Calculations on Bi substituting for Te in Cu2CdGeSe3Te [Cm] (1 in 4) with HISS yield a theoretical largest gap near E_F of 0.629 eV, a theoretical electronic gap between occupied and empty levels of 0.629 eV, a net spin magnetic moment per cell of 1 μB and a highest spin moment of any atom of 0.243 μB.
Calculations on Pb2SeTe [R3m] with hybrid DFT (HSE06) yield a theoretical largest gap near E_F of 1.396 eV and a theoretical electronic gap between occupied and empty levels of 1.396 eV. In the lab, PbSe0.5Te0.5 (alloy, Fm-3m) shows a band gap of 0.3 eV (300 K, optical gap).